[HSE06 hybrid DFT] strontium ruthenium oxide (SrRu2O6) (space group P-31m, trigonal), N_O, 1/18 substitution: computed energy of the lowest unoccupied state relative to the highest occupied state = 0.000 eV
[r2SCAN+rVV10] Mo2STe3 (space group P-6m2), neutral S interstitial, 48-atom cell (remark: doubtful): net μ_spin per cell = 0.197 Bohr magnetons, largest on-site spin moment = 0.078 Bohr magnetons
[DFT (PBEsol)] indium gallium aluminum antimonide (In4GaAlSb6) (space group C2, monoclinic), Sn_In (site 1 of 4), 1/12 substitution: electronic density of states near the Fermi level (within about 0.4 eV) = 0.408 states/eV per atom
[optPBE-vdW] B2 Ga2 In1 Sb5 (space group R3m, rhombohedral): electronic density of states near the Fermi level (within about 0.2 eV) = 0.103 states/eV per atom
[HSE06 hybrid DFT] TaCo4Al3 intermetallic (space group I4/mmm, tetragonal), (100) facet, 6.1 Å thick (remark: doubtful: it includes the strain energy of another functional's geometry): specific surface energy = 2.17 J/m²
[r2SCAN meta-GGA] Ge1 I1 K1 O6 (space group P312, trigonal): cell parameter a = 5.029 Å, lattice parameter c = 6.045 Å
[r2SCAN meta-GGA] zirconium tantalum silicide (Zr3TaSi2) (space group Fmm2, orthorhombic), (110) facet, 9.0 Å thick: work function φ = 3.55 eV
[HSE06 hybrid DFT] Y4SeS2 (space group R-3m), (10-11) surface, 13.3 Å film: electronic density of states near the Fermi level (within about 0.2 eV) = 0.504 states/eV per atom
[r2SCAN meta-GGA] Sc4Pd2AuGa intermetallic (space group R-3m, rhombohedral), Zn_Ga, 1/4 substitution: cell parameter a = 4.703 Å, lattice parameter c = 23.20 Å, avg. dopant–NN distance (14 neighbors) = 3.041 Å, relative variation of the volume per atom = -0.129 %
[SevenNet-0 (machine-learned potential)] In2AsSb (space group P4/nmm), (100) surface, 5.7 Å film: specific surface energy = 0.16 J/m²
[DFT (PBEsol)] As1 Ba4 P3 Ru4 (space group I4mm, tetragonal): electronic density of states near the Fermi level (within about 0.4 eV) = 0.655 states/eV per atom, Hill shear modulus = 21.15 GPa, isotropic Young's modulus in the Voigt–Reuss–Hill (VRH) scheme = 52.95 GPa, maximum phonon frequency at Γ (simulation cell) = 378.5 cm^-1, enthalpy of mixing ΔH_mix from the P4/nmm end members BaRuP and BaRuAs = 1.681 meV/atom, Poisson's ratio (Hill) = 0.252
[r2SCAN meta-GGA] ScHfCu (space group P4/nmm), (100) surface, 6.3 Å film: specific surface energy = 1.84 J/m²
[sX-LDA] Cu2ZnI4 (space group I-42m): computed bandgap = 3.15 eV; vs observed: Cu2ZnI4 (I-42m): band gap 3.1 eV (film, optical absorption)
[HSE06 hybrid DFT] scandium molybdenum silicide (Sc2MoSi2) (space group P4/mbm, tetragonal), (100) facet, 6.7 Å thick: computed bandgap = 0.00 eV
[WC] Cl1 H2 La1, neutral V_Cl in a sheet, 72-atom simulation cell (remark: doubtful): IP = 4.18 eV
[r2SCAN meta-GGA] platinum nickel antimonide (PtNiSb4) (space group P2/m, monoclinic), (110) facet, 12.6 Å thick: specific surface energy = 0.67 J/m²
[r2SCAN+D3(BJ)] As2 Se3 (space group C2/m, monoclinic), sheet, 1-layer slab: cleavage energy = 0.40 J/m²
[rSCAN] cesium rubidium manganese bromide (CsRbMn2Br6) (space group P-6m2, hexagonal) (remark: not the ground state): net spin moment = 1.00 Bohr magnetons per atom
[SOGGA11] Ca5 Ge3 H1 (space group I4/mcm, tetragonal), neutral H_i, 36-atom simulation cell: electronic density of states near the Fermi level (within about 0.4 eV) = 0.451 states/eV per atom
[HSE06 hybrid DFT] Ge1 Si5 V1 W2 (space group I4mm, tetragonal): computed bandgap = 0.00 eV
[DFT (PBEsol)] In7Sn3 intermetallic (space group P6_3mc, hexagonal), Hg_In (6-fold site), 1/28 substitution: electronic density of states near the Fermi level (within about 0.4 eV) = 0.508 states/eV per atom
[r2SCAN+SOC] YGa4 intermetallic (space group Imma, orthorhombic) (remark: doubtful): electronic density of states near the Fermi level (within about 0.2 eV) = 0.299 states/eV per atom
[MACE-MPA-0 (machine-learned potential)] CsCl-type PdCu, Cr_Cu, 1/16 substitution: substitutional energy = 0.15 eV
[DFT (PBEsol)] rock-salt TaC, Ga_Ta, 1/27 substitution: electronic density of states near the Fermi level (within about 0.4 eV) = 0.287 states/eV per atom